First-principles data

Q: What does DFT (PBEsol) give for tetragonal intermetallic Co₂FePd (space group P4/nmm)?
A: The calculated band-gap energy is 0.00 eV.

Q: What does HSE06 hybrid DFT give for orthorhombic Sc₄SbS₂ (space group Cmcm) (-3% biaxial strain in the (001) plane)?
A: The calculated band-gap energy is 0.00 eV.

Q: What does HSE06 hybrid DFT give for orthorhombic BaSrAl₄S₈ (barium strontium aluminum sulfide) (space group C222) (-2% biaxial strain in the (100) plane)?
A: The calculated band-gap energy is 4.84 eV.

Task: estimate the r²SCAN+SOC result for HfPd2Se6 (space group C2/m).
Answer: calculated band-gap energy 0.00 eV

Task: estimate the PBEsol+DMFT result for tetragonal Zn₂Ni₂PtIrTi₂ (space group P-4m2).
Answer: calculated band-gap energy 0.00 eV

Q: What does HSE06+D3(BJ) give for C5FeO5 (space group C2/c) (at 3 GPa)?
A: The calculated band-gap energy is 4.70 eV.

Task: estimate the DFT (PBEsol) result for trigonal Ga₅InP₂Sb₄ (space group P3m1) (at 1 GPa).
Answer: calculated band-gap energy 0.00 eV

Task: estimate the HSE06 hybrid DFT result for monoclinic KCN₅O₂ (space group Cc) (-1% biaxial strain in the (001) plane).
Answer: calculated band-gap energy 4.35 eV

Q: What does r2SCAN meta-GGA give for cubic Ar (space group Im-3m) (at 2 GPa)?
A: The calculated band-gap energy is 9.78 eV.
In the lab, Ar (solid) at ambient pressure shows a band gap of 14.2 eV (between occupied and unoccupied single-particle bands).

Task: estimate the RS-DDH result for monoclinic WMgO₄.
Answer: calculated band-gap energy 5.49 eV
Experiment gives WMgO4 (P2/c) an optical gap of 4.17 eV (at an unstated temperature, by ultraviolet–visible spectroscopy, on a sample made by solid-state reaction).

Task: estimate the HSE06 hybrid DFT result for Cs2UO2Cl4 (space group C2/m) (+0.75% biaxial strain in the (001) plane).
Answer: calculated band-gap energy 4.23 eV

Q: What does HSE06 hybrid DFT give for LaGa2Sb (space group P4/mmm)?
A: The calculated band-gap energy is 0.00 eV.

Q: What does DD-r²SCANH give for BaSeBr (space group Immm)?
A: The calculated band-gap energy is 3.64 eV.

Q: What does OFR2 give for Ni8Zr5Ti3 (space group I4/mmm) (+2.25% shear strain between [100] and [001])?
A: The calculated band-gap energy is 0.00 eV.

Q: What does PBEsol+SOC give for tetragonal intermetallic HfTiNbSn (space group P4mm) (-0.8% biaxial strain in the (001) plane)?
A: The calculated band-gap energy is 0.00 eV.

Task: estimate the HSE06 hybrid DFT result for TlLiIrCl6 (space group P312).
Answer: calculated band-gap energy 0.00 eV

Q: What does DFT (PBEsol) give for orthorhombic intermetallic BaSrMg₂In₆ (space group C222)?
A: The calculated band-gap energy is 0.00 eV.

Task: estimate the HSE12 result for hexagonal NaICl₂ (space group P6₃/mmc).
Answer: calculated band-gap energy 3.01 eV

Q: What does HSE06 hybrid DFT give for Ti3Hf3C4 (space group P3m1) (on the lattice of Ti3V3C4)?
A: The calculated band-gap energy is 0.00 eV.

Q: What does HSE06@PBE give for C (space group Cmcm)?
A: The calculated band-gap energy is 3.96 eV.
In the lab, C (diamond, Fd-3m) shows a band gap of 5.4 eV (0 K).

Q: What does r2SCAN meta-GGA give for trigonal intermetallic PdAg₆Au₂In₃ (space group P3m1) (on the lattice of PdNi6Au2In3)?
A: The calculated band-gap energy is 0.00 eV.

Task: estimate the HSE06 hybrid DFT result for LaIrSi (space group P213).
Answer: calculated band-gap energy 0.00 eV
In the lab, LaIrSi (P213) shows a band gap of 0 eV (a metal, no gap).

Task: estimate the MGGAC result for triclinic ZnAg₂AsSeS₃ (space group P1) (remark: doubtful: the cells may differ in a second way, such as a distortion that only some of them made, so their differences needn't come from the stated change).
Answer: calculated band-gap energy 0.00 eV

Task: estimate the HSE06 hybrid DFT result for monoclinic ordered Ti₀.₇₅Zr₀.₂₅Ru (space group C2/m) (on the lattice of Hf3ZrRu4).
Answer: calculated band-gap energy 0.00 eV